Calculated properties

## SnHfBa2Te6 (space group P-3m1), P = 3 GPa
DFT (PBE) results
a: 7.632 Å
cell length c: 6.440 Å
density ρ: 6.836 g/cc
mean nearest-neighbour (NN) spacing: 3.067 Å

## WMoNa4O8 (space group F-43m), -1.2% uniaxial deformation along [110]
DFT (PBEsol) results
E(ε) − E(0): 0.532 meV/atom
tension-positive uniaxial stress: -0.909 GPa

## AuCu3-type In3Sc (space group Pm-3m)
DFT (PBEsol) results
formation energy from the elements: -0.37 eV atom⁻¹

## TeSeO6 (space group Pmma)
DFT (PBE) results
cell volume per atom: 13.9 Å³ per atom

## mohite (SnCu2S3)
SevenNet-l3i5 (machine-learned potential) results
formation energy from the elements: -0.34 eV atom⁻¹
experimental value: formation enthalpy = -264 kJ/mol (from its formation enthalpy from sulphides)

## YPaO4 (space group I41/amd), +3% biaxial strain in the (001) plane
r2SCAN+D3(BJ) results
ε(0): 26.2

## Ru3PbO8 (space group Cmmm), -1.5% equibiaxial strain in (001), other strain components zero
DFT (PBE) results
theoretical electronic band gap: 0.00 eV

## Ti3SrBa2O9 (space group Cmmm)
rigid-ion Morse (force field) results
remark: without LO-TO splitting
highest-frequency Γ mode without LO–TO splitting: 694 cm⁻¹

## W4Se7Te (space group P3m1)
PBE+D3(BJ) results
electron band mass: 0.48 m_e

## RuTiSr2O6 (space group I4/m)
MACE-MPA-0 (machine-learned potential) results
remark: without LO-TO splitting
highest-frequency Γ mode without LO–TO splitting: 697 cm⁻¹

## Al4SbAs3 (space group P-43m)
DFT (r2SCAN) results
elastic stiffness constant C44: 52.66 GPa

## YIn2ScN4 (space group C2/m)
DFT (r2SCAN) results
remark: doubtful
direction-averaged hole mass m_h (harmonic mean): 0.436 m_e

## Zr2SrPbO6 (space group Amm2)
DFT-LDA results
theoretical E_g^dir: 3.653 eV

## TiSnZrSe6 (space group Cm)
PBE+D3(BJ) results
formation energy from the elements: -0.90 eV atom⁻¹

## CSn3O8 (space group R3m)
r2SCAN+D3(BJ)-ATM results
remark: doubtful: it includes the strain energy of another functional's geometry
formation energy from the elements: -1.03 eV atom⁻¹

## Li6SiWO8 (space group Pm)
HSE06@PBE results
theoretical electronic band gap: 5.26 eV

## MoHfN2 (space group P-6m2)
DFT (PBE) results
remark: doubtful: it includes the strain energy of another functional's geometry
formation energy from the elements: -0.87 eV atom⁻¹

## NbN (space group Fm-3m)
DFT (PBEsol) results
average DOS within approximately ±0.2 eV of the Fermi level: 0.453 states/eV per atom
mean Fermi speed: 8.715 10⁵ m/s

## ZnCdGe2O6 (space group R3)
MACE-MPA-0 (machine-learned potential) results
remark: without LO-TO splitting
highest-frequency Γ mode without LO–TO splitting: 648 cm⁻¹

## AlInSc2O6 (space group R3), +2% equibiaxial strain in (0001), other strain components zero
DFT (PBE) results
mean nearest-neighbour (NN) spacing: 2.027 Å
minimum distance from Al to its nearest neighbors: 1.950 Å
largest Al–ligand distance in the first coordination shell: 2.033 Å

## Hf3Nb2N5 (space group R-3m)
DFT (r2SCAN) results
a: 3.157 Å
cell length c: 38.86 Å
density ρ: 11.75 g/cc
mean nearest-neighbour (NN) spacing: 2.229 Å
minimum distance from Nb to its nearest neighbors: 2.231 Å
largest Nb–ligand distance in the first coordination shell: 2.238 Å

## BiMnO4 (space group Cmcm)
DFT (PBEsol) results
formation energy from the elements: -1.33 eV atom⁻¹

## CoNi2B3 (space group C2/m), at 1.5 GPa
PET-OMat-S (machine-learned potential) results
cell volume per atom: 7.9 Å³ per atom

## Ru2NbTi (space group P4/mmm), -2.25% uniaxial deformation along [110]
DFT (r2SCAN) results
lowest ω_opt(Γ) (< 0 if imaginary): 135.9 cm⁻¹

## W6Ir5Pt (space group Pmm2), at 5 GPa
DFT (PBE) results
average DOS within approximately ±0.4 eV of the Fermi level: 0.565 states/eV per atom

## Ba4Ti2PtO10 (space group Cmce), +3% uniaxial strain along [010]
DFT (r2SCAN) results
remark: doubtful
direction-averaged hole mass m_h (harmonic mean): 2.970 m_e

## Al3NiPt (space group P3m1), P = 12 GPa
DFT (r2SCAN) results
theoretical electronic band gap: 0.00 eV

## LaOBiS2, freestanding sheet, in-plane ε_xx = ε_yy = +1%
DFT (PBE) results
mean nearest-neighbour (NN) spacing: 2.534 Å
height difference Δz between the highest and lowest atoms: 11.03 Å
minimum distance from S to its nearest neighbors: 2.495 Å
largest S–ligand distance in the first coordination shell: 2.903 Å

## InAl3P4 (space group P-43m)
DFT-LDA results
theoretical E_g^dir: 1.654 eV

## SnPbH8 (space group Amm2)
rev-vdW-DF2 results
average DOS within approximately ±0.2 eV of the Fermi level: 0.154 states/eV per atom

## HfGe5N8 (space group I-4)
TASK results
electron band mass: 0.25 m_e

## thortveitite-type Lu2Si2O7, -1% (010) biaxial strain
MACE-MPA-0 (machine-learned potential) results
cell volume per atom: 12.6 Å³ per atom
experimental value: unstrained Lu2Si2O7 (C2/m): volume = 12.51 Å³/atom (293 K, diffraction)